formula	space group	case	theory	calculated direct gap E_g,dir [eV]	expt.
PbSi₅C₆	P31m, #157	-	DFT (LDA)	2.507	-
zinc-blende SnC(110) surface	F-43m, #216	5.3 Å film, hydrogen-capped	HSE06@PBE	3.328	-
Si₂N₂O(110) surface	Cmc2₁, #36	4.7 Å film	PBE0	5.779	-
cadmium chloride CdCl₂	R-3m, #166	free-standing 2D crystal, 1 layer	DFT (LDA)	3.739	bulk CdCl2 (R-3m): band gap = 6.4 eV (single crystal, near-normal-incidence reflectance)
ordered InTe₀.₅Se₀.₅	Cm, #8	free-standing 2D crystal, 1 layer	PBE+D3(BJ)	1.485	-
Ge₂SbAlSe₅	P3m1, #156	free-standing 2D crystal, 1 layer	LDA+SOC	0.571	-
MgZnSe2	R3m	(11-20) surface, 6.1 Å film	HSE06@PBE	3.234	-
cotunnite-type SrH₂(001) surface	Pnma, #62	10.8 Å film	RPBE	3.061	-